## orthorhombic IrPtSi₂ in #26
hybrid DFT (HSE06) results
DOS near E_F (about ±0.2 eV): 0.104 states/eV per atom
Hill-averaged shear modulus G_H: 112.3 GPa
modulus of elasticity (Hill average): 288.4 GPa
Poisson's ratio (Voigt–Reuss–Hill average): 0.284
isotropic aggregate V_P: 5.407 km/s
v_t (polycrystal): 2.971 km/s

## cubic CrBiO₃ in #221
DFT (LDA) results
remark: not the ground state
DOS near E_F (about ±0.2 eV): 0.244 states/eV per atom
DOS spin polarization near E_F: 59.10 %
largest on-site spin moment: 2.447 μ_B
experiment: CrBiO3 (C2/c): ordered moment 2.55 μB (for Cr, by neutron diffraction)

## hexagonal GdRhGa in #189
OFR2 results
DOS near E_F (about ±0.2 eV): 0.641 states/eV per atom
DOS spin polarization near E_F: -4.62 %
largest on-site spin moment: 6.680 μ_B

## orthorhombic MnCoBi₃ in #65, strained +1.8% in shear between [001] and [010]
DFT-PBEsol results
DOS near E_F (about ±0.2 eV): 0.601 states/eV per atom
DOS spin polarization near E_F: -6.88 %
largest on-site spin moment: 3.659 μ_B
E_strained − E_unstrained: 0.155 meV per atom
τ: 0.112 GPa

## tetragonal Ca₂Li₄Zn₃Ga in #115
DFT (LDA) results
remark: doubtful
DOS near E_F (about ±0.2 eV): 0.526 states/eV per atom

## Au2In4Sn in I4mm, -3.6% uniaxial strain along [001]
DFT-PBEsol results
DOS near E_F (about ±0.2 eV): 0.438 states/eV per atom
E_strained − E_unstrained: 3.084 meV per atom
uniaxial stress (+ tensile, − compressive): -1.097 GPa

## orthorhombic LuSe₃ in #63
r2SCAN+D3(BJ) results
DOS near E_F (about ±0.2 eV): 0.168 states/eV per atom

## monoclinic FeNb₂TeS₅ in #8
hybrid DFT (HSE06) results
DOS near E_F (about ±0.2 eV): 0.080 states/eV per atom
largest on-site spin moment: 2.698 μ_B

## tetragonal Pt₄Cu₃ in #139
hybrid DFT (HSE06) results
DOS near E_F (about ±0.2 eV): 0.527 states/eV per atom

## TaRuCo2 in P4/mmm
rSCAN results
DOS near E_F (about ±0.2 eV): 0.948 states/eV per atom
avg. Fermi velocity v_F: 3.412 10⁵ m/s

## cubic HfMnCoRh in #216
DFT-PBEsol results
DOS near E_F (about ±0.2 eV): 0.531 states/eV per atom
avg. Fermi velocity v_F: 3.112 10⁵ m/s
DOS spin polarization near E_F: 3.40 %
Hill-averaged shear modulus G_H: 60.17 GPa
modulus of elasticity (Hill average): 162.9 GPa
single-crystal elastic constant C11: 228.3 GPa

## tetragonal PdInSn₄ in #123
DFT-PBEsol results
DOS near E_F (about ±0.2 eV): 0.432 states/eV per atom
single-crystal elastic constant C11: 86.91 GPa
single-crystal elastic constant C12: 56.59 GPa
single-crystal elastic constant C13: 50.04 GPa
single-crystal elastic constant C33: 85.45 GPa
single-crystal elastic constant C44: -6.98 GPa

## tetragonal ZrCoZn₅ in #123
hybrid DFT (HSE06) results
DOS near E_F (about ±0.2 eV): 0.301 states/eV per atom

## orthorhombic Fe₃Pt₂PdNi₂ in #47
DFT-PBEsol results
DOS near E_F (about ±0.2 eV): 0.702 states/eV per atom
DOS spin polarization near E_F: -39.50 %
largest on-site spin moment: 2.926 μ_B
magnetocrystalline anisotropy energy E_MCA (positive favors an easy axis): 0.015 meV per atom
K_MCA (> 0 for an easy axis): 0.187 MJ/m³
orbital magnetic moment of the most magnetic element: 0.059 μ_B

## CaNiAl4Ge2 in R-3m, on the lattice of CaAuAl4Ge2
DFT (r2SCAN) results
DOS near E_F (about ±0.2 eV): 0.378 states/eV per atom

## hcp Al, -1.6% axial strain in the [0001] direction
hybrid DFT (HSE06) results
DOS near E_F (about ±0.2 eV): 0.361 states/eV per atom
avg. Fermi velocity v_F: 16.98 10⁵ m/s